An isolated sheet of 2H-tantalum(IV) sulfide (number of layers: 1) was studied in DFT (PBEsol), where its workfunction equals 5.9 eV. In the lab, TaS2 (P63/mmc) shows a work function of 5.6 eV.

shandite-type Ni3Sn2S2 (space group R-3m) was studied in DFT (PBE), where its cell volume per atom equals 17 Å³/atom. When it is measured, the volume is 16.25 Å³/atom (diffraction).

Sn substituting for Sb in zinc-blende InSb (space group F-43m) (1 in 16) was studied in DFT (PBEsol) (remark: doubtful), where its substitutional energy equals 0.5 eV.

tetragonal Li2CrF6 (100) (space group P42/mnm) (4.6 Å thick layer) was studied in PBE+U, where its conduction band minimum below the vacuum level equals 7.5 eV.

Within HSE06@PBE, a (110) film of MgSiN2 (about 10 Å thick (on the ordered crystal's own axes), with Be for the outermost Mg) is found to have an ionization potential of 7.2 eV.

Within revTPSS, monoclinic In3AlAs4 (010) (space group Cm) (8.4 Å thick layer) is found to have an ionization potential of 5.1 eV.

monoclinic Co3Ni2 (space group C2/m) was studied in DFT (r2SCAN), where its magnetization M equals 1.4 Bohr magnetons per atom. When Co0.6Ni0.4 (alloy, Fm-3m) is measured, the saturation moment per atom is 1.33 μB.

Within DFT (PBE), a neutral vacancy on the scandium sublattice (V_Sc) in O3-NaScO2 (periodic cell with 28 atoms) is found to have an average outward movement of the atoms coordinating the defect site of 0.222 angstrom and a maximum host-atom displacement of 0.226 angstrom.

monoclinic Co2Cu (001) (space group P2/m) (6.1 Å thick layer) was studied in DFT (PBEsol), where its workfunction equals 5.0 eV.

The (11-20) surface of ZnSiN2 (space group P3m1) (4.6 Å film) was studied in HSE06@PBE, where its ionization potential equals 6.6 eV.

A neutral hydrogen interstitial defect (H_i) in trigonal CaZn2P2 (space group P-3m1) (periodic cell with 30 atoms) was studied in DFT (PBEsol) (remark: doubtful), where its total magnetic moment per cell equals 0.250 Bohr magnetons and its largest atomic spin magnetic moment equals 0.021 Bohr magnetons.

Within DFT (PBE), IrTe2 (space group P-3m1) is found to have a density of states within about 0.4 eV of the Fermi energy of 0.540 states/eV per atom.

An isolated sheet of tetragonal SnPb3O4 (space group I4mm) (number of layers: 1) was studied in r2SCAN+rVV10, where its enthalpy of formation equals -1.2 eV atom⁻¹.

The (0001) surface of hcp Co (space group P63/mmc) (18.1 Å film) was studied in DFT (PBE), where its magnetization M equals 1.6 Bohr magnetons per atom.

monoclinic Na2CuF4 (space group P21/c) was studied in hybrid DFT (HSE06), where its calculated energy separation between the highest filled and lowest empty states equals 5.015 eV and its largest atomic spin magnetic moment equals 0.809 Bohr magnetons.

GeSi5 (space group P2/m) was studied in DFT (PBE), where its calculated largest eigenvalue gap in the neighborhood of the Fermi level equals 0.528 eV and its calculated energy separation between the highest filled and lowest empty states equals 0.528 eV.